## La3As2Se (Immm)
DFT (LDA) results
remark: doubtful: it includes the strain energy of another functional's geometry
ΔE_f: -1.7 eV atom⁻¹

## AgZnAsO4 (I-4)
MACE-MPA-0 (machine-learned potential) results
bulk modulus B: 51 GPa

## TiAuSi2 (P4/mmm)
vdW-DF3-opt1 results
density of states N(E) averaged over approximately E_F ± 0.2 eV: 0.572 states/eV per atom
Fermi velocity averaged over the Fermi surface: 3.914 10⁵ m/s

## AgMg2Ga (R3m)
r2SCAN+SOC results
Fermi velocity averaged over the Fermi surface: 8.894 10⁵ m/s

## TaNb2Sb3 (Imm2)
DFT (r2SCAN) results
softest optical mode frequency at q = 0 (negative if unstable): 42.28 cm-1

## Al2TeSe4 (I4/m), +1% (001) biaxial strain
DFT (PBEsol) results
softest optical mode frequency at q = 0 (negative if unstable): 91.91 cm-1
average lattice thermal conductivity at room temperature: 4.099 W/m·K
300 K lattice thermal conductivity (LTC) transverse to the c axis: 3.505 W/m·K
c-axis component of the lattice thermal conductivity tensor at room temperature: 5.288 W/m·K
orientation-averaged phonon thermal conductivity at room temperature for isotopically pure material: 4.205 W/m·K

## TlGeGaF6 (P3)
hybrid DFT (HSE06) results
calculated direct band gap: 5.783 eV

## 4H-zinc sulphide (P6_3mc), -1.2% strain applied along the [11-20] axis
PET-OMat-S (machine-learned potential) results
V/N: 20 Å^3/atom
experimental value: unstrained ZnS (4-layer polytype, P63mc): volume = 19.81 Å³/atom (diffraction)